SnTiCa₂O₆ [No. 123] | rigid-ion Morse (force field) (remark: without LO-TO splitting) | highest phonon wavenumber at q = 0 (without LO–TO splitting): 861 cm-1
NbAs [I41md], +2.4% biaxial strain in the (001) plane | PBEsol (remark: without LO-TO splitting) | highest phonon wavenumber at q = 0 (without LO–TO splitting): 256 cm-1 [experimental value: NbAs (I41md): highest zone-centre phonon 268 cm⁻¹ (at room temperature, by Raman spectroscopy, on a single crystal)]
GaS [No. 166], -2.4% biaxial strain in the (0001) plane | r2SCAN+rVV10 (remark: without LO-TO splitting) | highest phonon wavenumber at q = 0 (without LO–TO splitting): 381 cm-1 [experimental value: GaS (3R rhombohedral R-3m): highest zone-centre phonon 362 cm⁻¹ (film, Raman)]
MgPbSSe [No. 156] | PET-MAD-S 1.6 (machine-learned potential) (remark: without LO-TO splitting) | highest phonon wavenumber at q = 0 (without LO–TO splitting): 255 cm-1
HP3-SiS₂, -4.5% uniaxial strain along [100] | SevenNet-l3i5 (machine-learned potential) (remark: without LO-TO splitting) | highest phonon wavenumber at q = 0 (without LO–TO splitting): 509 cm-1 [experimental value: unstrained SiS2 (bulk chain structure of edge-sharing tetrahedra, Ibam): highest zone-centre phonon 630 cm⁻¹ (Raman)]
Sn₃N₄ [No. 220] | r2SCAN (remark: without LO-TO splitting) | highest phonon wavenumber at q = 0 (without LO–TO splitting): 729 cm-1
PbMgS₂ [No. 59] | PBEsol (remark: without LO-TO splitting) | highest phonon wavenumber at q = 0 (without LO–TO splitting): 272 cm-1
rocksalt SnP, -4.5% uniaxial strain along [001] | PBE+D3(BJ) (remark: without LO-TO splitting) | highest phonon wavenumber at q = 0 (without LO–TO splitting): 262 cm-1
white tin (Sn) | PBE (remark: without LO-TO splitting) | highest phonon wavenumber at q = 0 (without LO–TO splitting): 122 cm-1 [experimental value: highest zone-centre phonon 125.1 cm⁻¹ (beta-Sn, body-centred tetragonal, 300 K, Raman scattering)]
VTaN₂ [No. 25] | r2SCAN (remark: without LO-TO splitting) | highest phonon wavenumber at q = 0 (without LO–TO splitting): 647 cm-1
TaSi₃C₄ [No. 156] | PET-OMAD-S (machine-learned potential) (remark: without LO-TO splitting) | highest phonon wavenumber at q = 0 (without LO–TO splitting): 865 cm-1
layered hexagonal AlN, +1.5% biaxial strain in the (10-10) plane | PBEsol (remark: without LO-TO splitting) | highest phonon wavenumber at q = 0 (without LO–TO splitting): 691 cm-1 [experimental value: AlN (F-43m): highest zone-centre phonon 646 cm⁻¹ (film, infrared spectroscopic ellipsometry)]
AlInAsSb [No. 156] | r2SCAN (remark: without LO-TO splitting) | highest phonon wavenumber at q = 0 (without LO–TO splitting): 309 cm-1
GaAlP₂ [No. 115], -2.25% uniaxial strain along [110], other dimensions held | PBE (remark: without LO-TO splitting) | highest phonon wavenumber at q = 0 (without LO–TO splitting): 436 cm-1
α-LiH₂N [No. 82] | PBEsol (remark: without LO-TO splitting) | highest phonon wavenumber at q = 0 (without LO–TO splitting): 3385 cm-1 [experimental value: highest zone-centre phonon 3324 cm⁻¹ (tetragonal lithium amide, powder, Raman microscopy)]
AlInPAs [No. 160], -1.5% biaxial strain in the (0001) plane | LDA (remark: without LO-TO splitting) | highest phonon wavenumber at q = 0 (without LO–TO splitting): 403 cm-1